Simulation summary

compound, symmetry, system, expt., method, remark, result
TiCoAl₂, "Pmn2₁, No. 31", -, -, DFT-PBEsol, -, energy of formation -0.41 eV per atom
TlRbH₂, "P4/mmm, No. 123", -, -, PET-OMat-S (machine-learned potential), -, volume 21.3 Å³ per atom
CuIn₂GeO₆, "P6̄m2, No. 187", -, -, DFT-PBE, -, net moment 0.11 μB per atom
RbTlBi₂O₄, "C2, No. 5", -, -, DFT-PBE, "doubtful: the k-points may have missed a band edge, or a crossing of bands", mean electron mass 0.61 electron masses
CaTl₃, "Pm3̄m, No. 221", -, -, DFT-PBEsol, -, density of states within about 0.2 eV of the Fermi level 0.541 states/eV per atom
MgAgAuSn, "F4̄3m, No. 216", -, -, DFT-PBEsol, doubtful, mean Fermi velocity 9.052 10⁵ m/s
B20 RuGe, "P2₁3, No. 198", -, "band gap = 0.15 eV (B20 cubic, ceramic, electrical resistivity)", HSE06@PBE, "doubtful: the step to a band edge, which was taken from another method's bands, may not hold here", calculated band gap 0.21 eV
Ti2NbN3, P-3m1, -, -, LAK, doubtful: it includes the strain energy of another functional's geometry, energy of formation -1.50 eV per atom
Hf₂Co₁₂P₇, "P6̄, No. 174", -, -, SevenNet-0 (machine-learned potential), without LO-TO splitting, top optical phonon 402 cm⁻¹
ordered Ga₀.₅Al₀.₅P, "P3m1, No. 156", at 10 GPa, -, DFT (LDA), -, lattice constant a 3.694 Å; lattice constant c 6.103 Å; density 3.652 g/cm³; mean distance to the nearest neighbour 2.269 Å; shortest distance from Al to its first shell of neighbours 2.269 Å; longest distance from Al to its first shell of neighbours 2.285 Å
La₂SSe₂, "P6̄m2, No. 187", (101̄0)-plane biaxial strain: +1.2%, -, PET-MAD-S 1.6+D3(BJ) (machine-learned potential), -, lowest optical phonon at the zone centre (negative if imaginary) -73.68 cm⁻¹
ordered Sc₀.₅Ga₀.₅N, "R3m, No. 160", fixed ScInN₂ cell, -, DFT-PBE, without LO-TO splitting, top optical phonon 521 cm⁻¹
Ga₄AlBAs₆, "Cm, No. 8", -, -, DFT-PBEsol, -, density 5.033 g/cm³; mean distance to the nearest neighbour 2.324 Å; lattice constant a 14.55 Å; lattice constant b 3.884 Å; lattice constant c 9.297 Å; β of the conventional cell 105.8 °
ordered ZnSe₀.₅Te₀.₅, "P2, No. 3", -, -, Stillinger-Weber (force field), doubtful: it relaxed to a cell whose proportions differ from the given one's by over 8%, lowest optical phonon at the zone centre (negative if imaginary) 45.78 cm⁻¹
CrTi2VC4, C2/m, +0.8% biaxial strain in the (100) plane, -, DFT-r2SCAN, -, "density of states within about 0.2 eV of the Fermi level 0.474 states/eV per atom; energy relative to the unstrained cell 2.287 meV/atom; mean in-plane stress, positive in tension 4.881 GPa"
RhNiAl2, P4/mmm, -, -, PW91, -, volume 12.9 Å³ per atom